Calculated properties

rVV10+SOC predicts that SrGe2Te3 (P-3m1) has a bulk modulus of 41 GPa.

r2SCAN meta-GGA gives Sr4Ga6O12S (I-43m) a density of 3.830 g/cm³, a mean distance to the nearest neighbour of 1.991 Å, a lattice constant a of 9.513 Å and a mean distance from the Ga site to its 4 nearest neighbours of 1.841 Å.

DFT (PBEsol) predicts that Sr<sub>2</sub>ScAuO<sub>6</sub> (No. 225) (at 9 GPa) (remark: doubtful) has an electron effective mass of 0.50 m_e.

DFT (PBEsol) gives Cd<sub>2</sub>Hg<sub>4</sub>S<sub>3</sub>Se<sub>3</sub> (No. 156) (remark: without LO-TO splitting) a highest zone-center phonon of 274 cm-1.

DFT-LDA predicts that SeS (P1) (+1% biaxial strain in the (001) plane) has an electron effective mass of 0.78 m_e.

PBEsol+SOC predicts that NpSi (No. 11) (+3% biaxial strain parallel to (100)) has a magnetic moment of 0.00 μB/atom.

DFT (PBEsol) gives NbCoGa (No. 189) (keeping the NbCoSn lattice) a density of states within about 0.2 eV of the Fermi level of 0.887 states/eV per atom.

HSE06+D3 predicts that CSe (Pnma) has a calculated band gap of 4.19 eV.

PET-OMat-S (machine-learned potential) predicts that CrInAl<sub>2</sub> (No. 139) has a formation energy of 0.12 eV/atom.

rev-vdW-DF2 predicts that V<sub>5</sub>S<sub>2</sub>Se<sub>4</sub>Te<sub>4</sub> (No. 156) has a magnetic moment of 0.26 μB/atom.

Measurements on unstrained PdF3 (R-3c) find a volume of 12.78 Å³/atom (diffraction). DFT (PBEsol) predicts that palladium(II) hexafluoropalladate(IV) (No. 167) (+2.4% biaxial strain parallel to (10-10)) has a volume of 13.4 Å³/atom.

DFT (PBEsol) predicts that Ag<sub>5</sub>FCl<sub>4</sub> (No. 139) (-1.2% biaxial strain parallel to (001)) has a calculated smallest direct gap of 1.073 eV.

DFT (PBEsol) predicts that HfCrNb<sub>2</sub>C<sub>4</sub> (No. 12) has a density of states within about 0.2 eV of the Fermi level of 0.377 states/eV per atom, a spin polarisation near the Fermi level of 11.40 % and a largest spin moment on one atom of 1.829 μB.

AM05 gives HfPd2NiGe2 (P-4m2) (on the lattice of TiPd2NiGe2) a density of states within about 0.2 eV of the Fermi level of 0.649 states/eV per atom.

HSE06 hybrid DFT gives Ca<sub>2</sub>MgHg<sub>4</sub>Ga<sub>3</sub> (No. 115) (keeping the Ca<sub>2</sub>MgAu<sub>4</sub>Ga<sub>3</sub> lattice) a calculated band gap of 0.00 eV.

DFT (PBEsol) predicts that Ag2CoAu9 (C2/m) has a density of states within about 0.4 eV of the Fermi level of 0.534 states/eV per atom, a spin polarisation near the Fermi level of -46.55 % and a largest spin moment on one atom of 1.835 μB.